Simulation summary

In the lab, unstrained SrTiO3 (Pm-3m) shows a volume of 11.85 Å³/atom (diffraction). According to PET-MAD-S 1.6 (machine-learned potential), tausonite (STO) (-1% uniaxial strain along [110]) has a volume per atom of 11.9 Å³/atom.
When CoFe (Pm-3m) is measured, the volume is 11.66 Å³/atom (diffraction). At the MACE-MPA-0 (machine-learned potential) level, CoFe (R-3m) shows a volume per atom of 11.6 Å³/atom.
Experiment gives unstrained MgO (Fm-3m) a volume of 9.34 Å³/atom (300 K, diffraction). At the GGA-PBE level, magnesium oxide (MgO) (P42/mnm, tetragonal) (-2% uniaxial strain along [001]) shows a volume per atom of 12.7 Å³/atom.
At the GGA-PBEsol level, Ag5CuSn2 (Pmm2, orthorhombic) (-1.5% uniaxial strain along [100]) shows a volume per atom of 17.4 Å³/atom.
At the GGA-PBE level, Ti5NbC3N3 (P3m1, trigonal) (-2% uniaxial strain along [1-100]) shows a volume per atom of 10.0 Å³/atom.
Experiment gives unstrained LaAlO3 (Pm-3m) a volume of 11.11 Å³/atom (diffraction). At the LDA level, cubic perovskite LAO (+3% uniaxial strain along [111]) shows a volume per atom of 10.7 Å³/atom.
Experiment gives Pd (Fm-3m) a volume of 14.75 Å³/atom (diffraction). At the vdW-DF2 level, palladium (Pd) (Cmcm, orthorhombic) shows a volume per atom of 17.9 Å³/atom.
At the GFN1-xTB (tight binding) level, ordered Sn0.375Ge0.625 (P3m1, trigonal) (-1% uniaxial strain along [1-100]) shows a volume per atom of 27.2 Å³/atom.
At the GGA-PBEsol level, RbBi (P4/mmm, tetragonal) shows a volume per atom of 35.3 Å³/atom.
At the MACE-MPA-0 (machine-learned potential) level, MgGeNSb (P3m1, trigonal) shows a volume per atom of 21.2 Å³/atom.
According to GGA-PBE, AlGa2P3O12 (C2, monoclinic) has a volume per atom of 13.6 Å³/atom.
At the GGA-PBEsol level, CdCu3O4 (Pm) shows a volume per atom of 11.8 Å³/atom.
According to PET-MAD-S 1.6 (machine-learned potential), WCu5 (P6322, hexagonal) (at 6 GPa) has a volume per atom of 11.9 Å³/atom.
At the r²SCAN level, In3Sn (C2/m, monoclinic) shows a volume per atom of 26.7 Å³/atom.
According to PET-OMat-S (machine-learned potential), In2Al2GaSb5 (C2, monoclinic) has a volume per atom of 32.5 Å³/atom.
At the LDA level, ZrTaTe4 (P-3m1) (-1.5% uniaxial strain along [11-20]) shows a volume per atom of 25.7 Å³/atom.
At the r²SCAN level, Y2ScInN4 (I-4m2, tetragonal) shows a volume per atom of 13.4 Å³/atom.
According to GGA-PBEsol, Zr2AlC MAX phase (+0.5% uniaxial strain along [0001]) has a volume per atom of 17.1 Å³/atom.
At the PET-MAD-S 1.6 (machine-learned potential) level, cadmium silicon arsenide (CdSiAs2) (P3m1, trigonal) (at 2 GPa) shows a volume per atom of 24.1 Å³/atom.
According to MACE-MPA-0 (machine-learned potential), Sr2ZrRuO6 (I4/m, tetragonal) (-0.8% biaxial strain in the (100) plane) has a volume per atom of 13.4 Å³/atom.
According to GGA-PBE, Au3Cu3Sn2 (P-6m2, hexagonal) (+2% biaxial strain in the (0001) plane) has a volume per atom of 17.9 Å³/atom.
According to GGA-PBEsol, ordered Cd0.5Hg2.5Sb2 (P-42m, tetragonal) has a volume per atom of 30.8 Å³/atom.
According to PET-OMat-S (machine-learned potential), Ba3ZrTi2O9 (Pmm2, orthorhombic) has a volume per atom of 14.1 Å³/atom.
At the LDA level, Pb2CuCdO4 (P4/mmm, tetragonal) shows a volume per atom of 15.7 Å³/atom.